First-principles data

| Compound | Space group | Case | experiment | Method | Remark | Result |
|---|---|---|---|---|---|---|
| AlB2-type hafnium diboride | #191 | +3% uniaxial strain along [0001] | - | PBE | - | lowest zone-center optical phonon frequency (negative if imaginary) 416.1 cm^-1 |
| titanium(III) nitride | #225 | on the lattice of ZrN | - | WC | - | electronic DOS in a window of about ±0.2 eV centered on the Fermi energy 0.579 states/eV per atom; average v_F 5.521 10⁵ m/s |
| Cs2GeI6 | #225 | -3.6% uniaxial strain along [110] | - | PW91 | - | strain energy 1.506 meV/atom; axial stress under uniaxial loading (tensile positive) -0.277 GPa |
| Sc2GaAl | Cmmm | +2.4% biaxial strain in the (100) plane, other dimensions held | - | PBE | - | electronic DOS in a window of about ±0.2 eV centered on the Fermi energy 0.673 states/eV per atom; average v_F 3.121 10⁵ m/s; strain energy 10.81 meV/atom; half-trace of the in-plane stress tensor (compression negative) 3.804 GPa |
| B12PbSn | #123 | at 12 GPa | - | PBE | - | dilatation ΔV/V -6.730 % |
| CdMg2Se3 | #164 | - | - | RPBE | without LO-TO splitting | ω_max(Γ) 309 cm^-1 |
| zirconium(IV) telluride | #164 | +1% biaxial strain in the (0001) plane | - | PBE+D3(BJ) | - | mean atomic volume 28.5 Å^3/atom |
| indium gallium zinc oxide | #160 | -4.5% uniaxial strain along [0001], other dimensions held | - | PBEsol | - | nearest-neighbor distance averaged over all atoms 1.946 Å; shortest center-to-vertex distance in the O coordination polyhedron 1.890 Å; longest O bond length in the first coordination shell 2.172 Å |
| LaLuO3 | C2/m | - | - | PBEsol | - | formation energy from the elements -3.51 eV per atom |
| Cs2I6Pd | #139 | -1% biaxial strain in the (001) plane | - | MACE-MPA-0 (machine-learned potential) | - | lowest zone-center optical phonon frequency (negative if imaginary) -27.72 cm^-1 |
| N3TaW2 | #187 | - | - | SevenNet-0 (machine-learned potential) | - | formation energy from the elements -0.47 eV per atom |
| Ti3Ru2Al3 | Pmm2 | +0.8% uniaxial strain along [100] | - | PET-OMat-S (machine-learned potential) | - | mean atomic volume 15.1 Å^3/atom |
| Co3F6HgO | #36 | - | - | PBE+U | - | formation energy from the elements -1.88 eV per atom |
| trigonal platinum dibismuthide | #157 | - | - | LDA | - | electronic DOS in a window of about ±0.4 eV centered on the Fermi energy 0.415 states/eV per atom |
| zirconium chloride | #15 | on the lattice of TiCl4 | - | HSE06 | - | theoretical direct band gap 4.628 eV |
| Cd2In3O8Sc | #166 | on the lattice of Cd2In3AlO8 | - | PBEsol | - | theoretical direct band gap 1.719 eV |
| Co4Fe5Ni3Pt2 | #99 | -3% uniaxial strain along [001] | - | EAM (force field) | - | strain energy 2.606 meV/atom; axial stress under uniaxial loading (tensile positive) -2.374 GPa |
| Li2N2S3O3 | C2 | +2% uniaxial strain along [100] | - | LDA | - | theoretical direct band gap 1.059 eV |
| MoS4W | #187 | -1.2% biaxial strain in the (0001) plane | unstrained MoS4W (alloy, P63/mmc): band gap = 1.4 eV (photoluminescence at ambient conditions) | PBE+D3(BJ) | - | theoretical E_g 0.84 eV |
| AgGa6Ir | #187 | at 6 GPa | - | PBEsol | - | theoretical E_g 0.00 eV |
| S4SeZn5 | #119 | - | - | LDA | - | mean atomic volume 19.6 Å^3/atom |
| cadmium(II) sulfide | #216 | on the lattice of CdSe | CdS (F-43m): highest zone-centre phonon = 246 cm⁻¹ (film, 4.1 nm, 100 K, in situ resonant Raman) | PBEsol | without LO-TO splitting | ω_max(Γ) 180 cm^-1 |
| NbO4V | #65 | +0.8% biaxial strain in the (001) plane | - | PBEsol | - | electronic DOS in a window of about ±0.2 eV centered on the Fermi energy 0.537 states/eV per atom; spin polarization near E_F 80.97 %; largest local magnetic moment (spin contribution) 1.463 μB; strain energy 1.394 meV/atom; half-trace of the in-plane stress tensor (compression negative) 2.982 GPa |
| AlAs2Ga2Sb | #119 | - | - | PBEsol | doubtful: the gap is so narrow that the bands may be inverted | CBM effective mass 0.03 m₀ |